Simulation summary

Task: estimate the r2SCAN0 result for tetragonal AgScNb2O7 (I-4m2, #119) (under 2.5 GPa).
Answer: theoretical E<sub>g</sub> (direct) 2.868 eV

Task: estimate the PBE result for tetragonal RbBaInP<sub>2</sub> (No. 115).
Answer: volume per atom 40.7 Å^3/atom

Task: estimate the PBE+U result for Ca3RuCrO6 (calcium ruthenium chromium oxide) (C2/c).
Answer: magnetic moment 0.18 μ_B/atom

Q: What does PBEsol give for α-Ga?
A: The lattice parameter a is 4.548 Å, the length of lattice vector c is 4.476 Å, the crystal density is 5.962 g/cm³, the avg. NN distance r<sub>NN</sub> is 2.492 Å, the minimum first-shell coordination distance d<sub>min</sub> of Ga is 2.492 Å and the longest Ga bond length in the first coordination shell is 2.791 Å.
When Ga (Cmce) is measured, a = 4.523, b = 7.661, c = 4.524 Å (diffraction, on the paper's own axes) and the density is 5.907 g/cm³ (at STP).

Q: What does MACE-MPA-0 (machine-learned potential) give for CO2 (Fm-3m)?
A: The ΔE relative to P6222 is 2247 meV/atom.

Task: estimate the MACE-MPA-0 (machine-learned potential) result for orthorhombic CoNi<sub>7</sub>Al<sub>8</sub> (No. 47).
Answer: formation energy -0.65 eV/atom

Task: estimate the PBE result for In3GaN4 (Pm) (-0.75% biaxial strain in the (001) plane).
Answer: ΔE vs. the undeformed cell 1.307 meV/atom and average in-plane stress (tensile positive) -1.758 GPa

Task: estimate the r2SCAN result for Cd6SeSTe4 (P3).
Answer: volume per atom 32.4 Å^3/atom

Q: What does SevenNet-0 (machine-learned potential) give for ZrCo2 (Fd-3m)?
A: The VRH shear modulus G is 44.97 GPa, the Young's modulus E in the Hill approximation is 123.8 GPa, the elastic stiffness coefficient c<sub>11</sub> is 218.8 GPa, the elastic stiffness coefficient c<sub>12</sub> is 140.8 GPa, the elastic stiffness coefficient c<sub>44</sub> is 49.45 GPa and the Poisson's ratio (Voigt–Reuss–Hill average) is 0.376.
Measurements on ZrCo2 (Fd-3m) find a C11 of 233 GPa.

Q: What does PBEsol give for tetragonal MnFePt<sub>6</sub> (No. 123) ((100) in-plane biaxial strain of +1.6%)?
A: The electronic density of states near the Fermi level (within about 0.2 eV) is 0.852 states/eV per atom, the electron spin polarization in an energy window around E<sub>F</sub> is 0.66 %, the largest on-site spin moment is 3.764 Bohr magnetons, the ΔE vs. the undeformed cell is 6.876 meV/atom and the average in-plane stress (tensile positive) is 4.548 GPa.

Q: What does RPBE give for cubic Ba<sub>2</sub>AlTaO<sub>6</sub> (No. 225)?
A: The bulk modulus is 147 GPa.

Task: estimate the GW (G0W0@PBE) result for WO3 (Pm-3m) (-3% uniaxial strain along [111]).
Answer: theoretical bandgap 0.87 eV
In experiments on unstrained WO3 (phase not stated), the band gap is 2.8 eV (orthorhombic).

Q: What does GFN1-xTB (tight binding) give for trigonal W<sub>4</sub>S<sub>3</sub>Se<sub>5</sub> (No. 156) ((0001) in-plane biaxial strain of -1.5%)?
A: The theoretical bandgap is 1.16 eV.

Q: What does mBJ give for orthorhombic YScAlN<sub>3</sub> (No. 44)?
A: The directional harmonic mean hole mass ⟨1/m<sub>h</sub>*⟩⁻¹ is 0.493 m₀.

Q: What does PBEsol give for stannite-type Cu<sub>2</sub>ZnSnS<sub>4</sub>?
A: The volume per atom is 19.5 Å^3/atom.
Experimentally, Cu2ZnSnS4 (I-4) has a volume of 20.02 Å³/atom (293 K, diffraction).

Q: What does PET-OMAD-S (machine-learned potential) give for trigonal Mg<sub>2</sub>ZnO<sub>3</sub> (No. 164) (-1% [0001] uniaxial strain)?
A: The ΔE vs. the undeformed cell is 0.931 meV/atom and the uniaxial tensile stress (negative in compression) is -3.080 GPa.

Q: What does PBEsol give for SiGe (Cm)?
A: The theoretical E<sub>g</sub> (direct) is 0.451 eV.

Task: estimate the PBEsol result for Heusler MnRu<sub>2</sub>Si.
Answer: magnetic moment 0.75 μ_B/atom

Task: estimate the GW (G0W0@PBEsol) result for WMoO4 (P-6m2) (+1% uniaxial strain along [1-100], other dimensions held).
Answer: theoretical E<sub>g</sub> (direct) 2.009 eV

Task: estimate the PBEsol result for Si2GeSn (Pmm2) (+1.5% shear strain between [100] and [001]) (remark: without LO-TO splitting).
Answer: highest-frequency Γ mode without LO–TO splitting 447 cm-1

Q: What does LDA give for tetragonal MoRu (No. 123)?
A: The electronic density of states near the Fermi level (within about 0.2 eV) is 1.004 states/eV per atom and the Fermi velocity averaged over the Fermi surface is 6.381 10⁵ m/s.

Q: What does r2SCAN give for L12 Ni<sub>3</sub>Al?
A: The magnetic moment is 0.22 μ_B/atom.
Experimentally, it has a saturation moment per atom of 0.0575 μB (L12).

Q: What does rigid-ion Morse (force field) give for MnAl<sub>2</sub>O<sub>4</sub> spinel (No. 227)?
A: The volume per atom is 9.8 Å^3/atom.

Q: What does r2SCAN+rVV10 give for rhombohedral TiCrN<sub>2</sub> (No. 166) (remark: doubtful)?
A: The magnetic moment is 0.51 μ_B/atom.